B1 BrCs was studied in r2SCAN+rVV10, where its theoretical band gap E_g equals 4.87 eV. As measured, BrCs (Pm-3m) has a band gap of 7.3 eV.
monoclinic B₂Rb₂Se₇ in #15 was studied in r2SCAN+rVV10, where its atomic volume equals 27.5 Å³ per atom. Experiment gives B2Rb2Se7 (C2/c) a volume of 27.76 Å³/atom (diffraction).
Within r²SCAN, LuAu3 in I4/mmm is found to have an atomic volume of 19.1 Å³ per atom.
orthorhombic Ba₃Br₅F in #38 was studied in r²SCAN, where its high-frequency dielectric constant ε_∞ equals 3.44.
orthorhombic BaFHO in #31 was studied in HSE, where its theoretical band gap E_g equals 6.11 eV.
α-O₄SZn was studied in r²SCAN, where its E_form equals -1.57 eV per atom. Experimentally, O4SZn (Pnma) has a formation enthalpy of -983 kJ/mol (298 K).
Within r²SCAN, rhombohedral Ni₁₂P₇Zn₂ in #148 is found to have an E_form of -0.42 eV per atom.
Within DD-r2SCANH with spin-orbit coupling, orthorhombic F₂Ge in #62 is found to have a DD-r2SCANH minimum direct gap minus fundamental gap of 0.34 eV.
tetragonal BaNNbO₂ in #99 was studied in GGA-PBEsol, where its high-frequency dielectric constant ε_∞ equals 6.24, its lowest Γ-point optical vibrational wavenumber equals 130 cm-1, its highest zone-centre phonon wavenumber with the longitudinal-optical (LO) correction equals 879 cm-1, its zero-frequency birefringence equals 3.88 and its lowest IR-active phonon frequency equals 130 cm-1.
monoclinic Cs₂S₂O₃·H₂O in #12 was studied in r²SCAN, where its high-frequency dielectric constant ε_∞ (r2SCAN) equals 2.81.
Within rev-vdW-DF2, rhombohedral Bi₂GeTe₄ in #160 is found to have an atomic volume of 32.9 Å³ per atom. Experiment gives Bi2GeTe4 (R-3m) a volume of 29.61 Å³/atom (diffraction).
monoclinic Br₈PbSc₂ in #3 was studied in rev-vdW-DF2, where its theoretical smallest valence-to-conduction band separation at the same k-point equals 2.53 eV.